Calculated properties

AgCuBr2 in P-4m2
functional: PET-OMat-S (machine-learned potential)
remark: doubtful: it includes the strain energy of another functional's geometry
formation energy: -0.3 eV per atom

Ga5PSb4 in P4/mmm, external pressure of 6 GPa
functional: r2SCAN
volume: 20 Å³ per atom

Mo2TiN3 in P-6m2
functional: PET-OMat-S (machine-learned potential)
formation energy: -0.9 eV per atom

Hg2SSe in Cm, (001) biaxial strain, ε = +2.4%
functional: LDA
volume: 27 Å³ per atom

SnSi3O8 in Cmmm
functional: r2SCAN
hole mass (harmonic mean over directions): 1.369 m_e

KPdIn in F-43m
functional: PBE
density of states within about 0.2 eV of the Fermi level: 0.533 states/eV per atom

Al2Se2Te in R3m
functional: rev-vdW-DF2
formation energy: -0.6 eV per atom

Mg3Al2O6 in R3m
functional: PBE
calculated smallest direct gap: 3.772 eV

Fe3Co4Ni2Si3 in P-3m1, (0001) biaxial strain, ε = -2%
functional: PBE
density of states within about 0.4 eV of the Fermi level: 0.832 states/eV per atom
spin polarisation near the Fermi level: -46.06 %
largest spin moment on one atom: 2.736 μB
energy relative to the unstrained cell: 9.622 meV/atom
mean in-plane stress, positive in tension: -7.627 GPa

beta-Si3N4, +1.6% strain applied along the [0001] axis
functional: GLLB-SC
hole mass (harmonic mean over directions): 1.144 m_e

TaPF in P3m1
functional: PBE+D3(BJ)
formation energy: -1.0 eV per atom

In2GaAsSb2 in Imm2, (010) biaxial strain, ε = +2.4%
functional: r2SCAN
energy relative to the unstrained cell: 10.61 meV/atom
mean in-plane stress, positive in tension: 2.267 GPa

InGaTe2 in I4/mcm, (001) biaxial strain, ε = +2.4%
functional: PBE
remark: without LO-TO splitting
highest zone-center phonon: 209 cm⁻¹

CSiO4 in P-3m1
functional: SCAN
remark: doubtful
hole mass (harmonic mean over directions): 1.280 m_e

LaSi2NbO8 in I-4m2, lattice parameters set to YSi2NbO8 values
functional: PBE
remark: doubtful
electron effective mass: 2.55 electron masses

W2GeSi3 in P2/m
functional: r2SCAN
lattice constant a: 4.562 Å
lattice constant b: 4.585 Å
lattice constant c: 7.938 Å
density: 10.49 g/cm³
mean distance to the nearest neighbour: 2.587 Å
β of the conventional cell: 90.32 °

V2O3 in Pnma
functional: TPSS
density of states within about 0.4 eV of the Fermi level: 0.530 states/eV per atom
spin polarisation near the Fermi level: 65.45 %
largest spin moment on one atom: 1.668 μB
lab value: V2O3 (monoclinic): ordered moment = 1.2 μB (for V, low-temperature phase)

CdGa2SnO6 in P-6m2
functional: LDA
density of states within about 0.2 eV of the Fermi level: 0.104 states/eV per atom

InAlSb2 in P-4m2, (001) biaxial strain, ε = +0.5%
functional: PBEsol
lattice constant a: 4.504 Å
lattice constant c: 6.288 Å
density: 5.017 g/cm³
mean distance to the nearest neighbour: 2.718 Å
shortest distance from Al to its first shell of neighbours: 2.688 Å
longest distance from Al to its first shell of neighbours: 2.688 Å

wurtzite MgTe in P63mc, (11-20) biaxial strain, ε = -2%
functional: PET-MAD-S 1.6 (machine-learned potential)
volume: 33 Å³ per atom
lab value: unstrained MgTe (P63mc): volume = 32.42 Å³/atom (diffraction)

Si2SnGeO8 in Cmm2
functional: LDA
electron effective mass: 0.31 electron masses

Si2GeO6 in C2
functional: rigid-ion Morse (force field)
volume: 14 Å³ per atom

SnGeSeTe in R3m, under uniaxial strain of +3% in the [0001] direction, other dimensions fixed
functional: HSE06@PBE
calculated band gap: 0.7 eV

In2GaAlO6 in Cm, (100) biaxial strain, ε = -3.6%
functional: LDA
remark: doubtful
hole mass (harmonic mean over directions): 1.555 m_e